Task: estimate the SevenNet-l3i5 (machine-learned potential) result for Ti2Ga2SnGe (space group P4mm) (-0.5% uniaxial strain along [110]).
Answer: average volume per atom 17.9 Å3/atom

Q: What does PET-OMAD-S (machine-learned potential) give for HfSi6C4Ge3 (space group R3m, #160)?
A: The average volume per atom is 14.2 Å3/atom.

Q: What does DFT (r2SCAN) give for hcp cadmium (space group P63/mmc, #194)?
A: The average volume per atom is 21.8 Å3/atom.
In the lab, it shows a volume of 21.59 Å³/atom (diffraction).

Q: What does WC give for In2Ga2As3Sb (space group R3m, #160) (-0.75% uniaxial strain along [0001])?
A: The average volume per atom is 27.4 Å3/atom.

Task: estimate the DFT (LDA) result for ZnNi2O4 (space group Fd-3m).
Answer: average volume per atom 9.4 Å3/atom

Task: estimate the PBE+D3(BJ)+SOC result for CdI2-type magnesium iodide.
Answer: average volume per atom 33.6 Å3/atom
As measured, it has a volume of 34.18 Å³/atom (150 K, diffraction).

Task: estimate the MACE-MPA-0 (machine-learned potential) result for Cd3MgZn2O6 (space group P31m, #157) (-1% uniaxial strain along [11-20]).
Answer: average volume per atom 14.5 Å3/atom

Q: What does SevenNet-l3i5 (machine-learned potential) give for ordered Ga0.5Al1.5O3 (space group R3, #146)?
A: The average volume per atom is 9.1 Å3/atom.

Task: estimate the DFT (PBEsol) result for NbMoO5 (space group Amm2) (+1% biaxial strain in the (010) plane).
Answer: average volume per atom 13.6 Å3/atom

Q: What does RPBE give for TiSi2 (titanium disilicide) (space group Immm, #71)?
A: The average volume per atom is 14.4 Å3/atom.
Measurements on TiSi2 (Fddd) find a volume of 14.14 Å³/atom (diffraction).

Task: estimate the DFT (PBE) result for ScHf3 (space group P63/mmc, #194) (-1.6% uniaxial strain along [0001]).
Answer: average volume per atom 22.5 Å3/atom

Q: What does DFT (r2SCAN) give for SrSi6N8 (space group Imm2) (-3% uniaxial strain along [001])?
A: The average volume per atom is 11.5 Å3/atom.
In the lab, unstrained SrSi6N8 (Imm2) shows a volume of 11.64 Å³/atom (diffraction).